Calculated properties

## cubic Y3TlZnP4 [P-43m, no. 215]
HSE06@PBE results
calculated band gap: 1.47 eV

## HfNb3Si8 [C222]
vdW-DF-cx results
density of states N(E) averaged over approximately EF ± 0.4 eV: 0.301 states/eV per atom

## rhombohedral VAlO3 [R-3, no. 148]
optB86b-vdW results
magnetic moment: 0.40 μ_B/atom

## trigonal Nb3Mo3CN5 [P3m1, no. 156]
PBE results
calculated band gap: 0.00 eV

## tetragonal Al5P4As [I-4m2, no. 119]
SevenNet-0 (machine-learned potential) results
volume per atom: 21.3 Å³ per atom

## tetragonal KScTi2O6 [P4/mmm, no. 123]
revPBE results
orientationally averaged effective hole mass (harmonic average): 1.198 m_e

## rhombohedral BaAl2ZrO6 [R32, no. 155]
MACE-MPA-0+D3(BJ) (machine-learned potential) results
remark: without LO-TO splitting
highest phonon wavenumber at q = 0 (without LO–TO splitting): 749 cm-1

## tetragonal BaCaNb2O6 [P4/mmm, no. 123]
PET-OMat-S (machine-learned potential) results
volume per atom: 13.8 Å³ per atom

## α-GeTe
PW91 results
volume per atom: 28.0 Å³ per atom
measured: GeTe (Fm-3m): volume 27.16 Å³/atom (diffraction)

## trigonal Sn4S7Se [P3m1, no. 156], +1.5% uniaxial strain along [0001]
PBEsol results
calculated minimum direct band gap: 1.012 eV

## tetragonal Th2N2Te [I4/mmm, no. 139]
LDA results
effective mass of electrons: 0.47 m_e

## tetragonal LiInO2 [P4/nmm, no. 129], +0.75% biaxial strain in the (001) plane
PBE+D3(BJ) results
cell parameter a: 3.349 Å
unit-cell edge length c: 8.325 Å
crystal density: 5.470 g/cm³
⟨dNN⟩: 1.986 Å
shortest In nearest-neighbour distance: 1.974 Å
maximum first-shell In–neighbour separation r_max: 2.400 Å

## HfSeTe, atomically thin sheet
PBEsol results
remark: without LO-TO splitting
highest phonon wavenumber at q = 0 (without LO–TO splitting): 212 cm-1

## Sn3PbO4, sheet, +1.6% uniaxial strain in its plane, at right angles to a shortest lattice vector
optB86b-vdW results
calculated minimum direct band gap: 2.647 eV

## orthorhombic Sr2LaNbO6 [Pmm2, no. 25], +1.5% biaxial strain in the (001) plane
PBE results
calculated band gap: 2.56 eV

## calcite-type ScBO3
PBE results
effective mass of electrons: 1.55 m_e